Computed values

## CdGeLi2S4 [Pmn2_1]
r²SCAN+rVV10 results
average volume per atom: 21.0 Å³ per atom
lab value: volume 21.10 Å³/atom (296 K, diffraction)

## GeInSe [R-3m]
r²SCAN+rVV10 results
density ρ: 5.40 g/cm³
energy relative to the most stable decomposition products: 6 meV/atom
cohesive energy per atom: 3.56 eV per atom

## O7Sr3Zr2 [I4/mmm]
r²SCAN results
shear modulus of elasticity: 80 GPa
elastic modulus: 202 GPa

## cubic barium metastannate
r²SCAN+rVV10 results
density ρ: 7.23 g/cm³
energy relative to the most stable decomposition products: -41 meV/atom
cohesive energy per atom: 5.41 eV per atom
lab value: density 7.238 g/cm³